{"compound": "orthorhombic MgSiN2", "space_group": "Pna21", "method": "G0W0 from r2SCAN", "quasi-particle gap from single-shot GW [eV]": 6.33, "expt.": "band gap = 5.6 eV (wurtzite-type superstructure, orthorhombic, powder, X-ray absorption and emission spectroscopy)"}